Calculated properties

Compound & Symmetry & Case & Theory & Remark & Result & measured \\
\hline
tetragonal CaCu$_{2}$SiSe$_{4}$ & I$\bar{4}$2m & - & PBEsol+U+D4 & - & elastic Debye temperature θ$_{D}$ 153.2 K & - \\
orthorhombic Ti$_{4}$CN$_{3}$ & Pmmm & - & hybrid DFT (HSE06) & - & mean atomic volume 9 Å³ per atom & - \\
rhombohedral LuFClI & R3m & - & SevenNet-l3i5+D3(BJ) (machine-learned potential) & - & shear modulus (VRH average) 10.92 GPa; E$_{Hill}$ 28.86 GPa; C$_{11}$ 88.28 GPa; C$_{12}$ 52.04 GPa; C$_{13}$ 3.15 GPa; C$_{33}$ 23.29 GPa & - \\
trigonal MgCd$_{2}$SSe$_{2}$ & P3m1 & - & DFT (r2SCAN) & - & computed minimum direct band gap 1.372 eV & - \\
Cu2Sb-type manganese aluminum germanide & P4/nmm & -2% uniaxial deformation along [001] & PBEsol+SOC & - & net magnetization 0.7 μB per atom & MnAlGe (P4/nmm): net moment = 0.567 μB/atom (extrapolated to 0 K, by magnetisation measurements, on a single crystal) \\
orthorhombic WNbCN & Pmma & cell parameters taken from TaNbCN & DFT (r2SCAN) & - & e-ph coupling constant 0.307; electronic MFP λ$_{e}$ (T = 300 K) 9.159 nm & - \\
rhombohedral CaAgSeI & R$\bar{3}$m & - & SCAN & - & electron effective mass m* 0.35 mₑ & - \\
rhombohedral SrBaBr$_{2}$ & R$\bar{3}$m & cell parameters taken from SrCaBr$_{2}$ & r2SCAN+D3(BJ) & - & computed bandgap 0.0 eV & - \\
tetragonal FrAgHgS$_{2}$ & I$\bar{4}$m2 & - & TASK & - & electron effective mass m* 0.28 mₑ & - \\
rhombohedral Zr$_{2}$InC & R3m & - & DFT (PBEsol) & - & intrinsic resistivity at 300 K 16 μΩ-cm & - \\
rhombohedral Pb$_{2}$SeTe & R$\bar{3}$m & (0001)-plane biaxial strain: +3%, cell clamped out of plane & DFT (PBEsol) & - & frequency of the lowest Γ-point optical mode (negative values denote imaginary frequencies) -27.66 cm⁻¹ & - \\
monoclinic ZrSnTi$_{2}$Te$_{8}$ & C2/m & - & rVV10 & - & formation energy from the elements -0.5 eV atom⁻¹ & - \\
rhombohedral SbGaF$_{6}$ & R$\bar{3}$ & - & hybrid DFT (HSE06) & - & computed minimum direct band gap 5.450 eV & - \\
orthorhombic ScAgAlSn & Pmmm & - & DFT (PBEsol) & - & formation energy from the elements -0.4 eV atom⁻¹ & - \\
monoclinic sodium potassium niobate & Pm & - & DFT (r2SCAN) & - & lattice constant a 4.051 Å; unit-cell edge length b 3.941 Å; lattice parameter c 7.974 Å; theoretical density 4.486 g/cm^3; average nearest-neighbour interatomic distance 2.038 Å; conventional unit cell angle β 90.41 ° & Na0.5K0.5NbO3 (alloy, Amm2): density = 4.46 g/cm³ (ceramic, hot pressed, 98.9% dense) \\
trigonal VTaCSe$_{2}$ & P3m1 & - & rVV10 & without LO-TO splitting & highest Γ-point phonon frequency 559 cm⁻¹ & - \\
hexagonal BaAuCu & P$\bar{6}$m2 & - & DFT (PBEsol) & - & elastic Debye temperature θ$_{D}$ 174.6 K & - \\
tetragonal Sc$_{3}$Ti$_{3}$Ru$_{2}$Al$_{4}$ & I4/mmm & - & DFT (r2SCAN) & without LO-TO splitting & highest Γ-point phonon frequency 362 cm⁻¹ & - \\
cubic CaThF$_{6}$ & Fm$\bar{3}$m & - & hybrid DFT (HSE06) & - & mean atomic volume 23 Å³ per atom & - \\
cubic TiTaCr$_{4}$ & F$\bar{4}$3m & - & hybrid DFT (HSE06) & - & DOS near E$_{F}$ (about ±0.2 eV) 0.396 states/eV per atom; shear modulus (VRH average) 86.04 GPa; E$_{Hill}$ 232.1 GPa; C$_{11}$ 341.9 GPa; C$_{12}$ 211.8 GPa; C$_{44}$ 103.8 GPa & - \\
orthorhombic SnSiO$_{4}$ & Cmmm & - & SCAN & - & mean atomic volume 10 Å³ per atom & - \\
orthorhombic Ta$_{2}$Nb$_{2}$AsSb$_{3}$ & Pmm2 & - & hybrid DFT (HSE06) & - & formation energy from the elements -0.3 eV atom⁻¹ & - \\
L12 Pt$_{3}$Fe & - & - & DFT (PBEsol) & - & mean atomic volume 14 Å³ per atom & volume = 14.42 Å³/atom (diffraction) \\
half-Heusler TaRhSn & - & - & DFT (r2SCAN) & - & formation energy from the elements -0.5 eV atom⁻¹ & - \\